[r2SCAN meta-GGA] rhombohedral PbV₂O₆ (R3m): calculated E_g = 2.12 eV [expt.: PbV2O6 (Pnma): band gap = 2.6 eV]
[HSE06 hybrid DFT] HfMo2O8 (P4/nnc): calculated E_g = 4.53 eV
[r2SCAN meta-GGA] hexagonal Tb₃CuSnSe₇ (P6₃) (remark: 4f levels left out): calculated E_g = 1.38 eV
[r2SCAN meta-GGA] tetragonal LaScZn₂ (P4/mmm): calculated E_g = 0.00 eV
[HSE06 hybrid DFT] tetragonal Tl₂HgI₄ (I4̄2m): calculated E_g = 2.10 eV
[HSE06 hybrid DFT] tetragonal LiTh₃AsO₅ (P4/nmm): calculated E_g = 1.60 eV
[G0W0 with spin-orbit coupling] SrAuSF (Cmme): calculated E_g = 2.05 eV
[r2SCAN meta-GGA] HfMo8Ga (P4/m), no spin: calculated E_g = 0.00 eV
[HSE06 hybrid DFT] orthorhombic LiBO₂ (Pna2₁): calculated E_g = 10.04 eV [expt.: LiBO2 (P21/c): optical gap = 7.56 eV (vacuum-UV transmission cutoff)]
[HSE06 hybrid DFT] cubic RhAsS (P2₁3): calculated E_g = 1.96 eV [expt.: RhAsS (phase not stated): band gap = 1.2 eV]
[r2SCAN meta-GGA] defect chalcopyrite CdAl₂S₄ (I4̄): calculated E_g = 3.33 eV [expt.: band gap = 4.2 eV (tetragonal, approximate)]
[HSE06 hybrid DFT] cubic K₂NaAlH₆ (Fm3̄m): calculated E_g = 3.55 eV